Simulation summary

| Compound | Symmetry | Case | Functional | Theoretical energy band gap [eV] | lab value |
|---|---|---|---|---|---|
| Zn2CdHgS3Se | Pm | -2.4% biaxial strain in the (001) plane | optB88-vdW | 0.5 | - |
| CsInS2 | R-3m | - | GGA-PBEsol | 1.9 | - |
| tetragonal ZnGa2GeN4 | I-42m | +4.5% (001) biaxial strain | mBJ | 2.5 | unstrained ZnGa2GeN4 (alloy, P63mc): band gap = 3.02 eV |
| Ag2HgGeSe3Te | Cm | at 1 GPa | HSE12 | 0.8 | - |